r²SCAN run on Hf2Se [P63/mmc], interstitial H finished: Eb of one added H atom = 0.36 eV, lattice volume expansion due to a single hydrogen interstitial = 0.7 Å3, M_tot(host cell + one H atom) − M_tot(host cell) = 0.00 μ_B
r2SCAN+rVV10 run on BiMn2O6 [P-31m] finished: magnetic moment = 0.58 μB per atom
r2SCANh run on PbZn16Ti7O32 [C2/m] finished: volume per atom = 10.9 Å^3/atom
GGA-PBEsol run on Heusler YbAu₂In finished: magnetic moment = 0.00 μB per atom
r²SCAN run on SnTe₅ [P2/m], (001) slab finished: workfunction = 4.74 eV
r2SCAN+rVV10 run on Ga5P3Te3 [Pc] finished: magnetic moment = 0.00 μB per atom
r²SCAN run on Sr₃Nb₄O₁₂ [Im-3m] finished: mass per unit volume = 5.36 g/cc, energy relative to the most stable decomposition products = 3 meV atom⁻¹, cohesive energy per atom = 6.56 eV atom⁻¹, N(EF) = 0.19 per eV per atom
r2SCAN+rVV10 run on ordered Mg₀.₅Zn₀.₅Ag [Fm-3m], neutral Vac_Ag defect, in the silver-rich limit finished: energy of formation = 0.24 eV
r²SCAN run on Sr2GeO4 [I4/mmm] finished: formation energy from the elements = -2.67 eV atom⁻¹
r²SCAN run on WMnP₂ [P2₁/m] finished: theoretical band gap = 0.00 eV
r2SCAN+U run on Mg₃V₄(PO₄)₆ [P-1] finished: G-modulus = 69 GPa, modulus of elasticity in tension = 177 GPa
r2SCAN+rVV10 run on K₂PbTe₂ [P2₁/c] finished: volume per atom = 39.8 Å^3/atom
r²SCAN run on tristrontium aluminate [R-3] finished: mass per unit volume = 4.06 g/cc, energy relative to the most stable decomposition products = 29 meV atom⁻¹, cohesive energy per atom = 5.88 eV atom⁻¹
r2SCAN+rVV10 run on La₆As₅Te [C2/m] finished: volume per atom = 30.1 Å^3/atom
r²SCAN run on delafossite CuGaO2 [R-3m] finished: high-frequency dielectric constant ε∞ (r2SCAN) = 5.47
B3LYP run on Cd₁₁Ti(CN₂)₁₂ [C2/m] finished: formation energy from the elements = 0.04 eV atom⁻¹
r²SCAN run on Nb5C4 [I4/m] finished: formation energy from the elements = -0.67 eV atom⁻¹
GGA-PBEsol run on Ba₃Ti₂O₆ [I4/mmm] finished: volume per atom = 15.3 Å^3/atom
r²SCAN run on Ba₂MgB₆O₁₂ [R-3] finished: G-modulus = 35 GPa, modulus of elasticity in tension = 89 GPa
band alignment (HSE06, as a correction to r2SCAN+rVV10) run on BaCdS₂ [Pnma], (001) slab (remark: about 1.6 eV more on a face of like energy) finished: energy difference EC − E(H⁺/H₂) at pH 7 (HSE06, vacuum scale) = 0.21 eV
DD-RSH-CAM with spin-orbit coupling run on luzonite Ga₀.₇₅Al₀.₂₅As finished: theoretical smallest vertical gap relative to the band gap Eg, both from DD-RSH-CAM = 0.00 eV
r²SCAN run on AgAsO₃ [R-3], (0001) slab finished: surface formation energy = 0.54 J m-2
r2SCANh run on trimanganese tellurate [R-3] finished: theoretical Eg^dir = 2.27 eV, theoretical band-gap energy (incl. SOC) = 2.28 eV, mass per unit volume = 5.38 g/cc, energy relative to the most stable decomposition products = 43 meV atom⁻¹; vs experimental value: band gap = 2.6 eV (powder, UV-vis diffuse reflectance), density = 5.19 g/cm³ (Mg3TeO6 type, pycnometry)
r2SCAN+rVV10 run on Ba₅P₄ [Cmce] finished: formation energy from the elements = -1.29 eV atom⁻¹
r²SCAN run on ordered Mn₅Sn₁.₅Si₁.₅ [P-62m], (10-12) slab finished: workfunction = 4.32 eV
r²SCAN run on La₃GaO₆ [Cmc2₁], (110) slab finished: ionization potential (IP) = 4.96 eV
r²SCAN run on nickel(III) fluoride [R-3] finished: bulk modulus K = 60 GPa
HSE run on Cu2MgSiSe4 [Pmn21] finished: volume per atom = 22.3 Å^3/atom; vs experimental value: volume = 21.98 Å³/atom (293 K, diffraction)
r²SCAN run on Pd₃₂C [Pm-3m], NSP calculation finished: mass per unit volume = 11.67 g/cc, cohesive energy per atom = 4.18 eV atom⁻¹, N(EF) = 1.833 per eV per atom
r2SCAN+rVV10 run on Sr2PdZn [R3m] finished: volume per atom = 32.7 Å^3/atom
the study of adsorption in HSE06 (starting from r2SCAN+rVV10's structures) run on ordered MoSe₀.₅S₁.₅ [P3m1], (11-20) slab finished: hybrid-DFT (HSE06) adsorption energy for *H = -0.84 eV
HSE run on LaMgAl₃O₇ [Cmm2] finished: theoretical band gap = 5.55 eV